DFT (r2SCAN) predicts that LuRh4Al3 (Cmmm) has a cell volume per atom of 14.5 Å^3/atom.
DFT (r2SCAN) predicts that ZnIr2Se4 (zinc iridium selenide) (No. 227) has a cell volume per atom of 20.7 Å^3/atom.
HSEsol gives SrYAgSe3 (Cmcm) a cell volume per atom of 24.8 Å^3/atom.
DFT (r2SCAN) gives Nd2TiO5 (Pnma) a cell volume per atom of 14.8 Å^3/atom. As measured, it has a volume of 14.61 Å³/atom (diffraction).
r2SCAN+U gives Ni2ScRuO6 (nickel scandium ruthenium oxide) (No. 146) a cell volume per atom of 10.5 Å^3/atom.
DFT (r2SCAN) gives Na2GeWO6 (P21/c) a cell volume per atom of 10.4 Å^3/atom.
DFT (r2SCAN) predicts that Li6Ni2N3 (lithium nickel nitride) (No. 38) has a cell volume per atom of 11.2 Å^3/atom.
PBE0 predicts that cesium hexafluoroantimonate (No. 148) has a cell volume per atom of 19.9 Å^3/atom. Experiment gives it a volume of 18.62 Å³/atom (diffraction).
DFT (r2SCAN) gives lithium molybdenum selenide (No. 176) a cell volume per atom of 20.3 Å^3/atom.
r2SCAN+rVV10 gives Gd3NCl6 (No. 12) a cell volume per atom of 23.8 Å^3/atom.
r2SCAN+D4 predicts that SeSCl2 (No. 146) has a cell volume per atom of 37.2 Å^3/atom.
DFT (r2SCAN) predicts that YPtGe (yttrium platinum germanide) (No. 194) has a cell volume per atom of 20.0 Å^3/atom.
DFT (r2SCAN) gives Mn2BaAsP (No. 107) a cell volume per atom of 22.3 Å^3/atom.
r2SCAN+U predicts that calcium manganite (No. 70) has a cell volume per atom of 11.9 Å^3/atom.
r2SCAN+U gives Co2Nb4O13 (cobalt niobium oxide) (No. 12) a cell volume per atom of 12.6 Å^3/atom.
DFT (r2SCAN) predicts that Mn13Fe4Co3B19 (manganese iron cobalt boride) (No. 1) has a cell volume per atom of 8.3 Å^3/atom.